Within PET-MAD-S 1.6 (machine-learned potential), HgCd2S2Se (space group #156) ((0001) plane strained biaxially by -0.8%) is found to have an atomic volume of 27 Å^3/atom. Within rev-vdW-DF2, Al3B5As8 (space group #6) (at 4 GPa) is found to have a cell parameter a of 8.376 Å, a lattice parameter b of 3.442 Å, a unit cell dimension c of 8.908 Å, a density ρ of 4.754 g/cm3, a mean NN distance of 2.060 Å and a shortest B–neighbor distance in the first coordination shell of 1.714 Å. PbSb2O6-type CaSb2O6 (space group P-31m) (+2.25% uniaxial strain along [1-100]) was studied in SevenNet-0 (machine-learned potential), where its atomic volume equals 14 Å^3/atom. Measurements on unstrained CaSb2O6 (P-31m) find a volume of 13.27 Å³/atom (294 K, diffraction). TiGeO4 (space group #65) was studied in LDA (VWN), where its calculated VBM–CBM gap equals 1.2 eV.